DFT results

[DD-RSH-CAM] Al2B3N5 (R3m, No. 160), -2.25% biaxial strain parallel to (0001): computed band gap = 4.58 eV
[WC] Ag2Cu3Al2 (C2/m, No. 12): density of states within about 0.4 eV of the Fermi level = 0.256 states/eV per atom
[r²SCAN] monoclinic lanthanum niobate, -1.2% biaxial strain parallel to (001): lattice constant a = 7.324 Å, lattice constant b = 11.43 Å, lattice constant c = 5.209 Å, density = 5.922 g/cm³, mean distance to the nearest neighbour = 1.974 Å, shortest distance from Nb to its first shell of neighbours = 1.851 Å [observed: LaNbO4 (monoclinic fergusonite, C2/c): a = 5.558, b = 11.529, c = 5.201 Å (300 K, I2/a setting, powder XRD, on the paper's own axes); unstrained LaNbO4 (monoclinic, C2/c): density = 5.906 g/cm³ (powder, X-ray density, XRD unit cell)]
[PBEsol] AgZn2InSe4 (I-42m), -4.5% biaxial strain in the (001) plane: energy relative to the unstrained cell = 19.69 meV/atom, mean in-plane stress, positive in tension = -2.937 GPa
[DD-RSH-CAM] Na2BeGeSe3S (P1, No. 1), +0.75% biaxial strain parallel to (001): computed band gap = 3.81 eV
[r²SCAN] Rb2SeBr4I2 (C2/m, No. 12): computed band gap = 1.48 eV
[PBEsol] Al4SiGe3P4 (Cm, No. 8) (remark: doubtful): static permittivity = 12.7
[LDA] CdTiTeO6 (P312, No. 149): volume = 11.8 Å³ per atom
[r²SCAN] ordered ZnSe0.5Te0.5 (P4/mmm, No. 123): density = 6.599 g/cm³, mean distance to the nearest neighbour = 2.764 Å, lattice constant a = 3.909 Å, lattice constant c = 5.556 Å, mean distance from the Zn site to its 6 nearest neighbours = 2.769 Å
[r²SCAN] BaSb2O6 (C2/m): mean distance from Sb to its 6 nearest neighbours = 2.012 Å
[SevenNet-l3i5 (machine-learned potential)] Rb2AuI (R-3m, No. 166): bulk modulus = 10 GPa
[PBEsol] HfSnGe2O8 (Imm2, No. 44): static permittivity = 27.1
[RS-DDH] weberite strontium pyroantimonate, -0.8% biaxial strain parallel to (001): computed smallest direct gap = 4.757 eV
[HSE06] Cd3Mg2SeTe4 (I-4m2, No. 119): computed band gap = 1.91 eV
[PBEsol] Sc2AlSiGe (Imm2, No. 44): elastic Debye temperature = 504.0 K
[HSE12] Na2MnSnS4 (I-4), on the lattice of Na2MnSnSe4: net moment = 0.00 μB per atom
[r²SCAN] SrCa2O3 (P-3m1, No. 164), 6 GPa (remark: without LO-TO splitting): top optical phonon = 531 cm⁻¹
[TM] Heusler FeCo2Ge (Fm-3m): net moment = 1.46 μB per atom [observed: saturation moment per atom = 1.385 μB (full-Heusler)]
[PET-OMAD-S (machine-learned potential)] La2Pd2GeAs (P-6m2, No. 187): shear modulus (Hill average) = 28.71 GPa, Young's modulus (Hill average) = 77.94 GPa, elastic constant C11 = 155.1 GPa, elastic constant C12 = 100.6 GPa, elastic constant C13 = 64.31 GPa, elastic constant C33 = 97.22 GPa
[PET-OMat-S+D3(BJ) (machine-learned potential)] CdZn5Se6 (R3m, No. 160): energy of formation = -0.63 eV per atom
[LDA] AgCoP (P4/nmm): density of states within about 0.2 eV of the Fermi level = 0.921 states/eV per atom, largest spin moment on one atom = 0.000 μB
[r²SCAN] CsAgSe (P4/nmm) (remark: without LO-TO splitting): top optical phonon = 130 cm⁻¹
[PBEsol] TlIn4I5 (Immm) (remark: doubtful): long-wavelength refractive index (mean over directions) = 2.910
[PET-OMAD-S (machine-learned potential)] CsGaAsH (P3m1, No. 156): lowest optical phonon at the zone centre (negative if imaginary) = 65.18 cm⁻¹
[PET-OMat-S (machine-learned potential)] Ga3Ge (Fm-3m): volume = 19.3 Å³ per atom
[r²SCANh] Cd2MnS3 (P63mc, No. 186), constrained to the Cd2ZnS3 lattice: net moment = 0.83 μB per atom
[r²SCAN] GeSi4C5 (I-4m2): density = 3.826 g/cm³, mean distance to the nearest neighbour = 1.897 Å, lattice constant a = 3.111 Å, lattice constant c = 21.98 Å, mean distance from the Ge site to its 4 nearest neighbours = 1.955 Å
[LDA] InGaAl2Sb2As2 (Cm, No. 8) (remark: doubtful: it includes the strain energy of another functional's geometry): energy of formation = -0.21 eV per atom
[PET-OMat-S+D3(BJ) (machine-learned potential)] NaGeP (P3m1, No. 156): elastic constant C44 = 16.56 GPa, Poisson's ratio (Hill average) = 0.240, longitudinal speed of sound in a polycrystal = 4.777 km/s, transverse speed of sound in a polycrystal = 2.792 km/s, elastic Debye temperature = 333.7 K
[vdW-DF] ordered Zr0.5Ti0.5Ni3 (Cmmm, No. 65): density of states within about 0.2 eV of the Fermi level = 0.816 states/eV per atom
[SOGGA] KNaZn2Sb2 (P-3m1, No. 164) (remark: without LO-TO splitting): top optical phonon = 214 cm⁻¹
[BEEF-vdW] InCuSb (F-43m, No. 216) (remark: without LO-TO splitting): top optical phonon = 112 cm⁻¹